First-principles data

At the r2SCAN level, GdPaRh2 (P21/m, No. 11) shows an E_form of -0.9 eV per atom. At the r2SCAN level, Ag3BrF3 (C2/m) shows an E_form of -1.0 eV per atom. At the r2SCAN level, ZrNb5 (Cmmm, No. 65) shows an E_form of 0.1 eV per atom. At the r2SCAN level, Zr2Pt2In (P42/mnm, No. 136) shows an E_form of -1.1 eV per atom. At the r2SCAN+rVV10 level, V4CTe5 (C2/m, No. 12) shows an E_form of -0.4 eV per atom. According to r2SCAN+rVV10, BaSrOTe (P4/nmm, No. 129) has an E_form of -2.5 eV per atom. At the r2SCAN+rVV10 level, Nb3BrCl7 (Cm) shows an E_form of -1.6 eV per atom. At the r2SCAN level, Zr2Ni2InSb (Pm, No. 6) shows an E_form of -0.7 eV per atom. At the r2SCAN level, Ra3SrCa2Mo2O12 (P-4m2) shows an E_form of -2.9 eV per atom. Experiment gives AgF2 (Pbca) a formation enthalpy of -360.1 kJ/mol (at 298 K, from a thermochemical table). According to r2SCAN, AgF2 (Cmce, No. 64) has an E_form of -1.3 eV per atom. According to r2SCAN, Y4Ru3Au (P4/mmm, No. 123) has an E_form of -0.5 eV per atom. According to r2SCAN+rVV10, CsKSiSe2S (C2/m, No. 12) has an E_form of -1.2 eV per atom. At the r2SCAN level, auerbakhite (Tl2MnAs2S5) shows an E_form of -0.5 eV per atom. According to r2SCAN, MgInF3 (Pm-3m) has an E_form of -3.0 eV per atom. According to r2SCAN+rVV10, CsIBr6 (C2/m, No. 12) has an E_form of -0.5 eV per atom. At the r2SCAN level, Sc4Se2S (Cmmm, No. 65) shows an E_form of -1.6 eV per atom.